Simulation summary

Crystal; Symmetry; Theory; Result; measured
PbCs2F6; P-3m1; HSE06; calculated smallest direct gap 5.81 eV; -
MoO3; Pm; HSE06; calculated smallest direct gap 1.23 eV; MoO3 (orthorhombic alpha-MoO3, Pnma): smallest direct gap = 3.2 eV (nanostructure, diffuse reflectance spectroscopy)
MoSiO5; P4/n; HSE06; calculated smallest direct gap 3.88 eV; -
rhombohedral BiAgSe2; -; HSE06; calculated smallest direct gap 1.39 eV; -
LuBi2O4I; P4/mmm; HSE06; "calculated smallest direct gap 2.73 eV; crystal density 8.99 g/cm^3; formation energy with respect to competing phases -51 meV atom⁻¹"; -
PbNa2O3; Immm; HSE06; calculated smallest direct gap 1.56 eV; -
Mn2RbSbTe; I4mm; HSE06; calculated smallest direct gap 1.58 eV; -
CrSbO4; I41md; r2SCAN+rVV10; calculated smallest direct gap 1.66 eV; -